Computed values

Within optB88-vdW, SnZrS4 [P2/m, #10] is found to have a cell volume per atom of 23.3 A^3/atom. Within PBEsol, the (010) surface of Nb2Ta2CN3 [C2/m, #12] (7.5 Å film) is found to have a surface energy per unit area of 3.18 J m⁻². The (010) surface of AgAuPt2 [C2/m, #12] (4.2 Å film) was studied in PBEsol, where its work function φ equals 5.04 eV. Within PBEsol, the (100) surface of MoWGe2Si2 [C2/m, #12] (8.0 Å film) is found to have a surface energy per unit area of 2.13 J m⁻². Within MACE-MPA-0 (machine-learned potential), ScAlN2 [P-4m2] is found to have a ΔH_mix relative to AlN (F-43m) and ScN (F-43m) of 115.9 meV atom⁻¹. SnSrO3 [Imma, #74] was studied in PBE, where its formation energy per atom equals -2.20 eV atom⁻¹. A neutral yttrium vacancy in InScYN3 [P3m1, #156] (24-atom cell, from the pure elements) was studied in PBE (remark: doubtful: it includes the strain energy of another functional's geometry), where its formation energy equals 8.06 eV. zinc-blende GeC [F-43m] was studied in GFN1-xTB (tight binding), where its Debye temperature ΘD from the average sound velocity equals 623.0 K. Within PBEsol, P substituting for C (site 6 of 6) in MoSi5C6 [Cm] (1 in 18) is found to have a ΔE_sub of -0.52 eV. Within PBE, MoWO6 [P4mm, #99] is found to have an a of 5.312 angstrom and a c of 4.085 angstrom. A nanosheet of SnNbS3Se [Cm, #8] (1 layer) was studied in rVV10 (remark: doubtful: the gap is so narrow that the bands may be crossed or inverted), where its computed E_gap equals 0.12 eV. Within PBEsol, the (11-20) surface of SnGeSb2 [R3m] (4.8 Å film) is found to have a work function φ of 4.15 eV. The (010) surface of ZnHg2Te3 [Imm2, #44] (6.9 Å film) was studied in HSE06, where its computed E_gap equals 1.71 eV. Within PBE, AuYGe [P63mc, #186] is found to have an a of 4.472 angstrom, a c of 7.357 angstrom, a crystallographic density Dx of 9.346 g/cc, an average nearest-neighbor distance of 2.764 angstrom and a shortest interatomic contact of 2.648 angstrom. When it is measured, a = 4.41, c = 7.309 Å (diffraction). Selenium on the sulfur site (site 2 of 4) in Zn5S4Te [Cm, #8] (1 in 12) was studied in HSE06@PBE, where its computed max. energy gap near EF equals 1.071 eV and its computed E_gap (HOMO-LUMO) equals 1.071 eV. The (11-20) surface of Al2GaIn2As5 [R3m, #160] (8.3 Å film) was studied in LDA, where its CBM depth below vacuum equals 4.15 eV.